DFT (PBEsol) gives cubic perovskite lead metastannate a shear modulus (Hill average) of 89.23 GPa, a Young's modulus (Hill average) of 225.8 GPa, an elastic constant C11 of 300.1 GPa, an elastic constant C12 of 90.20 GPa and an elastic constant C44 of 80.06 GPa.
MEAM (force field) predicts that MnFeNi₂ in P4/mmm, tetragonal has a volume of 11.6 Å³ per atom.
AM05 gives TlBiTeSe in C2/m a hole mass (harmonic mean over directions) of 0.146 m_e, a shear modulus (Hill average) of 19.92 GPa and a Young's modulus (Hill average) of 50.04 GPa.
DFT-LDA predicts that Pb₃S₂Te in Cmcm, orthorhombic has a calculated band gap of 0.00 eV.
PW91 gives Hf₆CoNi₃Si₆ in Cm, monoclinic ((001) biaxial strain, ε∥ = +1.5%, ε⊥ = 0) a density of states within about 0.4 eV of the Fermi level of 0.533 states/eV per atom.
DFT (PBE) gives SnS₂ (tin disulfide) in Fd3̄m, cubic ((001) biaxial strain, ε = +1%) a volume of 24.7 Å³ per atom.
r2SCAN meta-GGA gives a two-dimensional crystal of InGaSe₂ (remark: doubtful) an electron affinity of 4.22 eV.
GW (G0W0@PBE) predicts that GaAs (gallium arsenide) (under +3% shear between [110] and [001]) has a calculated smallest direct gap of 0.847 eV. In experiments on unstrained GaAs (F-43m), the band gap is 1.43 eV (bulk).
MACE-MPA-0+D3(BJ) (machine-learned potential) predicts that YLuTa₂O₈ in P2, monoclinic has a volume of 12.1 Å³ per atom.
DFT-LDA predicts that stannite Cu₂HgSiTe₄ in I4̄2m, tetragonal has a formation energy of -0.05 eV per atom.
SevenNet-l3i5 (machine-learned potential) predicts that SrNb₂C₂ in P2/m, monoclinic ((010) biaxial strain, ε = +2%) has a volume of 18.4 Å³ per atom.
r2SCAN meta-GGA gives Hf₃W₃C₅ in Cm, monoclinic a volume of 12.2 Å³ per atom.
DFT (PBEsol) gives Sc₂InGaO₆ in R3, rhombohedral a mean electron effective mass of 0.38 electron masses.
DFT (PBE) gives Ni₃Ga₂Sb₂ in C2/m, monoclinic (+3% strain along [100], no Poisson relaxation) a mean distance to the nearest neighbour of 2.465 Å, a shortest distance from Ga to its first shell of neighbours of 2.418 Å and a longest distance from Ga to its first shell of neighbours of 2.497 Å.
DFT-LDA predicts that TiMoSe₄ in P6̄m2, hexagonal (uniaxially strained by +1% along [0001]) has an energy relative to the unstrained cell of 0.226 meV/atom and a uniaxial stress, positive in tension of 0.428 GPa.
PBE+D3(BJ) predicts that TiSnTe₄ in P2/m, monoclinic (at p = 4 GPa) has a volume of 26.2 Å³ per atom.
HSE06@PBE gives PbFCl-type zirconium oxysulfide (+3% strain along [110], no Poisson relaxation) a calculated smallest direct gap of 1.937 eV.
DFT (PBEsol) gives Cs₃Bi (cesium bismuthide) in P6₃/mmc, hexagonal a volume of 51.6 Å³ per atom.
DFT (PBEsol) gives NbIrCoAl in P4mm a density of 11.40 g/cm³, a mean distance to the nearest neighbour of 2.540 Å, a lattice constant a of 2.838 Å, a lattice constant c of 6.705 Å and a mean distance from the Nb site to its 14 nearest neighbours of 2.843 Å.
DFT (PBEsol) gives KCaSnNbO₆ in F4̄3m, cubic (remark: doubtful) a mean electron effective mass of 1.54 electron masses.
DFT (PBEsol) predicts that ScAlO₃ (scandium aluminate) in Imma, orthorhombic has a hole mass (harmonic mean over directions) of 1.266 m_e and an energy relative to the I4/mcm structure of -112.5 meV/atom.
LAK gives Pb2ZrRuO6 in P4/mmm (remark: doubtful) a largest spin moment on one atom of 1.568 μB.
DFT (PBEsol) gives MoRu₂Ni in P6̄m2, hexagonal a density of states within about 0.2 eV of the Fermi level of 1.335 states/eV per atom and a mean Fermi velocity of 2.989 10⁵ m/s.
HSE06@PBE predicts that hexagonal lithium antimonide in P6₃/mmc, hexagonal (at p = 1.5 GPa) has a calculated smallest direct gap of 2.523 eV. In the lab, Li3Sb (Fm-3m) shows a smallest direct gap of 3.1 eV (film, optical).